Computed values

compound	symmetry	theory	remark	enthalpy of formation [eV atom⁻¹]	measured
B1 Ni6 Si2	P-62m, hexagonal	LDA	doubtful: it includes the strain energy of another functional's geometry	-0.56	-
K2 Nb1 O6 Ta1	Cm, monoclinic	r2SCAN	doubtful: it includes the strain energy of another functional's geometry	-2.89	-
Ba1 Hf1 S4 Sr1	P21/m, monoclinic	LDA	doubtful: it includes the strain energy of another functional's geometry	-1.94	-
Cd3 Hg2 Se3 Te2	Cm, monoclinic	r2SCAN	-	-0.50	-
Ag1 Br1 F4 Na4	Cm, monoclinic	PBEsol	-	-2.07	-
Cs2SnHgI6	R-3	r2SCAN	-	-1.13	-
Cl6 Na2 Ru1	R-3, rhombohedral	OFR2	doubtful: it includes the strain energy of another functional's geometry	-1.22	-
As1 Cu2 Mg2 P3 Y2	Cm, monoclinic	r²SCAN+D3(BJ)-ATM	-	-1.05	-
Ca1 Co2 Ge2 Y1	P-3m1, trigonal	HSE06	-	-0.19	-
Ti6TaMoGe4	C2/m	MACE-MPA-0 (machine-learned potential)	-	-0.49	-
Ge2 Mo1 Si2 W1	Amm2, orthorhombic	LDA	-	-0.30	-
Cd1 Pb3 S1 Se3	Cm, monoclinic	PET-MAD-S 1.6 (machine-learned potential)	-	-0.68	-
Cr1 Mn1 S6 Ta1	Cm, monoclinic	r²SCAN-L	doubtful: it includes the strain energy of another functional's geometry	-0.95	-
MoPt2-type VPt2	-	r2SCAN	-	-0.60	formation enthalpy -111.6 kJ/mol (direct synthesis calorimetry at 1473 K)
Co1 Nb1 Ru1 Si2	I-4m2, tetragonal	TM	-	-0.55	-
Cu2 La1 O4 Y1	P-3m1, trigonal	r2SCAN	-	-2.51	-
Ag2 Ge1 S2 Se2 Zn1	C2, monoclinic	PET-OMAD-S (machine-learned potential)	-	-0.32	-
In1 O6 Sb1 Te1	P312, trigonal	HSE06	-	-1.05	-
Cu5 F8 La1	I-4m2, tetragonal	PET-MAD-S 1.6 (machine-learned potential)	-	-2.04	-
Al2 Pt1 Sr1 Zn1	I4mm, tetragonal	vdW-DF-C09	-	-0.64	-
Mg3Pt2Au	P4/mmm	PBEsol	-	-0.74	-
Ba2AuSb	P4/mmm	vdW-DF3-opt1	-	-0.92	-
Cu2 La1 Zn2	I4/mmm, tetragonal	PBEsol	-	-0.21	-
Ag1 Sc1 Ta1	P4/nmm, tetragonal	HSE06	doubtful: it includes the strain energy of another functional's geometry	-0.12	-
Au1 Co1 N1 Sr2	P4/mmm, tetragonal	HSE06	-	-0.40	-
Bi1 S2 Se1 Y1	P2/m, monoclinic	LDA	doubtful: it includes the strain energy of another functional's geometry	-1.21	-
lithium niobite	R3m, rhombohedral	PBEsol	-	-2.51	-
cesium hexafluoroantimonate	Fm-3m, cubic	PBEsol	-	-2.60	-
Si1 Ta3	I4/mmm, tetragonal	PBEsol	-	-0.11	Si1 Ta3 (P42/n): formation enthalpy -37 kcal/mol, or -0.401 eV/atom (298 K)
B2 Ba1 O6 Zr1	R-3, rhombohedral	r2SCAN	-	-3.18	-
Cd1 O6 Si1 Y2	R-3, rhombohedral	LDA	doubtful: it includes the strain energy of another functional's geometry	-3.10	-
Al1 Cu1 Ti1 Zn1	F-43m, cubic	OFR2	-	-0.21	-